DFT results

Calculations on an isolated sheet of ordered Zr$_{0.5}$Ti$_{0.5}$Se$_{0.5}$S$_{2.5}$ [Pm] (2 layers thick) with DFT-r2SCAN (remark: doubtful) yield an electron affinity of 5.52 eV.

Calculations on a thin (100)-oriented layer of Y$_2$Sc$_3$N$_5$ (parent-cubic {211} orientation, with a thickness of about 10 Å) with DFT-PBE yield an electron affinity of 2.81 eV.

Calculations on B3 TiC(1 1 0) (6.7 Å slab) with DFT-PBEsol yield an electron affinity of 3.48 eV.

Calculations on an isolated sheet of TlGaSeTe [P3m1] (2 layers thick) with PBE+D3(BJ) (remark: doubtful) yield an electron affinity of 4.99 eV.

With PBE+D3(BJ), we obtain for B$_2$Te$_5$(1 0 0) [I4/m] (8.0 Å slab) an electron affinity of 3.99 eV.

With HSE06@PBE, we obtain for Ga$_3$P$_2$As(1 0 0) [Imm2] (7.8 Å slab) an electron affinity of 3.81 eV.

With DFT-PBEsol, we obtain for Cd$_2$P$_3$Cl(0 0 1) [C2/c] (3.8 Å slab) an electron affinity of 3.43 eV.

With DFT-PBEsol, we obtain for an isolated sheet of ordered Zr$_{0.5}$Ti$_{0.5}$S$_3$ (remark: doubtful) an electron affinity of 5.22 eV.

With DFT-PBEsol, we obtain for ZnSiS$_3$(0 1 0) [Cc] (11.1 Å slab) an electron affinity of 4.30 eV.

Calculations on rock-salt CaSe(1 1 0) [Fm-3m] (4.2 Å slab) with DFT-PBE yield an electron affinity of 2.43 eV. In experiments on CaSe (Fm-3m), the electron affinity is 2.32 eV (temperature dependence of conductivity and thermionic emission).

Calculations on In$_5$NP$_3$As(0 1 0) [Imm2] (6.1 Å slab) with r2SCAN+D3(BJ) yield an electron affinity of 4.63 eV.

With DFT-PBEsol, we obtain for a thin (100)-oriented layer of SnO$_2$ (approximately 12 Å thick) an electron affinity of 6.60 eV.

Calculations on zinc-blende Si$_{0.5}$Ge$_{0.5}$(1 1 0) (3.9 Å slab, dangling bonds saturated with H) with DFT-PBE yield an electron affinity of 2.68 eV.

Calculations on rock-salt CdO(0 0 1) (14.1 Å slab) with r2SCAN+rVV10 yield an electron affinity of 4.78 eV.

With rev-vdW-DF2, we obtain for a sheet of TiS3 [P21/m] (1 layer) an electron affinity of 5.29 eV.

Calculations on ordered Mg$_{0.5}$Cd$_{0.5}$Se$_{0.75}$Te$_{0.25}$(11-20) [P3m1] (11.0 Å slab) with DFT-PBE yield an electron affinity of 4.05 eV.

With r2SCAN+rVV10, we obtain for ordered PbS$_{0.25}$Se$_{0.75}$(1 1 0) [P4/mmm] (9.1 Å slab) an electron affinity of 3.56 eV.

Calculations on an isolated sheet of BiSbI$_6$ [R3] (3 layers thick) with PBE+D3(BJ) yield an electron affinity of 3.94 eV.

Calculations on a sheet of SiP with r2SCAN+D3(BJ) yield an electron affinity of 3.95 eV.

Calculations on Pb$_3$S$_2$Se(11-20) [P-3m1] (8.4 Å slab) with DFT-PBE yield an electron affinity of 3.29 eV.

Calculations on ordered In$_{0.25}$Al$_{0.75}$As(0 1 0) [Cm] (6.1 Å slab) with DFT-PBE yield an electron affinity of 4.79 eV.

Calculations on an isolated sheet of Sb$_2$SeTe$_2$ [R3m] (2 layers thick) with PBE+D3(BJ) (remark: doubtful) yield an electron affinity of 4.88 eV.

With HSE06@PBE, we obtain for an isolated sheet of ordered W$_{0.5}$Mo$_{0.5}$O$_3$ [Pm] (2 layers thick) (remark: doubtful) an electron affinity of 6.53 eV.

With DFT (LDA), we obtain for tetragonal SnF$_2$(0 0 1) (10.2 Å slab) an electron affinity of 2.94 eV.

With DFT-PBE, we obtain for ordered Zr$_{0.5}$Ti$_{0.5}$O$_2$(0 1 0) [P2$_1$2$_1$2] (5.1 Å slab) an electron affinity of 3.80 eV.

Calculations on the (0001) surface of α-quartz GeO2 [P3221] (9.6 Å film) with HSE06@PBE yield an electron affinity of 4.53 eV.

With DFT-PBE, we obtain for the (11-20) surface of BeTiCTe [R3m] (6.7 Å film) (remark: doubtful: the cells may differ in a second way, such as a distortion that only some of them made, so their differences needn't come from the stated change) an electron affinity of 3.79 eV.

With DFT-HSE06, we obtain for the (001) surface of orthorhombic InS [Pnnm] (7.9 Å film) an electron affinity of 3.90 eV.

Calculations on the (1 1 0) surface plane of periclase (MgO) (9.0 Å slab) with DFT-PBEsol yield an electron affinity of 2.79 eV. In the lab, MgO (Fm-3m) shows an electron affinity of 0.85 eV.

With PBE+D3(BJ), we obtain for a sheet of GeAsSe an electron affinity of 3.75 eV.

With DFT-HSE06, we obtain for ordered Cs$_{0.5}$K$_{0.5}$Br(11-20) [R-3m] (9.9 Å slab) an electron affinity of 1.42 eV.

Calculations on the (110) surface of rock-salt SnTe [Fm-3m] (9.1 Å film) with DFT-PBE yield an electron affinity of 3.95 eV. Experiment gives SnTe (Fm-3m) an electron affinity of 4.2 eV (8e+20 carriers per cm³, from Al-Al2O3-SnTe junction, tunnelling).